First-principles data

Compound; Symmetry; System; measured; Theory; Remark; Result
3R-AgInO₂; -; -; -; PBEsol; -; lowest q = 0 optical phonon frequency ν_opt (minus sign if imaginary) 84.18 cm⁻¹
GeBi4Te7; P-3m1; -; formation enthalpy -191 kJ/mol, or -0.165 eV/atom (quantitative DTA); PET-MAD-S 1.6 (machine-learned potential); doubtful: it includes the strain energy of another functional's geometry; ΔH_f -0.23 eV atom⁻¹
CW₂; Pnnm, No. 58; -; "CW2 (P-31m): Poisson's ratio 0.286 (polycrystal); CW2 (β): Young's modulus 420 GPa"; PET-OMAD-S (machine-learned potential); -; "G_VRH 140.5 GPa; E_VRH 368.8 GPa; total-energy difference E − E_Pbcn -6.51 meV atom⁻¹; Poisson's ratio (Voigt–Reuss–Hill average) 0.313; polycrystalline longitudinal sound velocity 5.493 km s⁻¹; transverse elastic wave velocity in the polycrystal 2.868 km s⁻¹"
Ba₂O₆RuTa; Fm3̄m, No. 225; -; -; PBEsol; -; "ρ 8.315 g/cc; average nearest-neighbor distance ⟨d_NN⟩ 2.164 Å; cell length a 8.048 Å; mean distance between the ruthenium site and the 6 closest atoms 2.037 Å"
CN₅Ti₆; P2/m, No. 10; (001) plane strained biaxially by +2.4%, remaining dimensions unchanged; -; PBEsol; -; "electronic density of states near the Fermi level (within about 0.4 eV) 0.403 states/eV per atom; strain energy E_s 22.33 meV atom⁻¹; average in-plane stress (tensile positive) 15.22 GPa"
tetragonal KNbO₃; -; under uniaxial strain of -2.25% in the [110] direction, other dimensions fixed; -; HSE06; -; calculated smallest valence-to-conduction band gap at the same k-point 3.841 eV
Se₂Zr; -; two-dimensional crystal, uniaxial strain ε_xx = +1.2%, x ∥ shortest lattice vector; -; MACE-MPA-0 (machine-learned potential); without LO-TO splitting; highest phonon wavenumber at q = 0 (without LO–TO splitting) 233 cm⁻¹
10H-SZn; P6₃mc, No. 186; [11̄00] axis strained uniaxially by -3%; unstrained SZn (10-layer polytype, P63mc): volume 19.76 Å³/atom (diffraction); PET-MAD-S 1.6 (machine-learned potential); -; volume per atom 19.3 A^3/atom